DFT results

Compound; Space group; System; Method; Result; lab value
CrSnS2; R-3m, No. 166; parallel spins; optPBE-vdW; "density of states within about 0.4 eV of the Fermi level 0.512 states/eV per atom; spin polarisation near the Fermi level 72.28 %; largest spin moment on one atom 2.787 μB"; -
Sr2CdO2I2; C2/m; -; MACE-MPA-0 (machine-learned potential); volume 27 Å³ per atom; -
SrIn2O4; R-3m, No. 166; -; DFT (LDA); volume 16 Å³ per atom; SrIn2O4 (Pnma): volume = 13.10 Å³/atom (diffraction)
LaAgGe2Al; I-4m2, No. 119; -; DFT (r2SCAN); energy of formation -0.5 eV per atom; -
Ba2ZnWO6; R-3m, No. 166; -; PET-MAD-S 1.6 (machine-learned potential); volume 14 Å³ per atom; Ba2ZnWO6 (Fm-3m): volume = 13.37 Å³/atom (diffraction)
Ti4RuAlC2; P-6m2, No. 187; at the lattice parameters of Zr4RuAlC2; MS1; density of states within about 0.2 eV of the Fermi level 0.699 states/eV per atom; -
HfWO5; Pm, No. 6; -; SevenNet-0 (machine-learned potential); volume 14 Å³ per atom; -
PtPd2NiGe4; Pm, No. 6; under uniaxial strain of +3% in the [001] direction; SOGGA; "density of states within about 0.2 eV of the Fermi level 0.307 states/eV per atom; energy relative to the unstrained cell 4.983 meV/atom; uniaxial stress, positive in tension 3.620 GPa"; -
NaCl-type YSb; -; -; TASK; density of states within about 0.2 eV of the Fermi level 0.064 states/eV per atom; -
Mo4AlGeC2; P-6m2, No. 187; (10-10) plane strained biaxially by +1.2%; PET-OMat-S (machine-learned potential); volume 14 Å³ per atom; -
Fe7Cu; Fm-3m, No. 225; -; EAM (force field); volume 12 Å³ per atom; -
In2Sc3N5; R3m, No. 160; -; MACE-MPA-0 (machine-learned potential); bulk modulus 122 GPa; -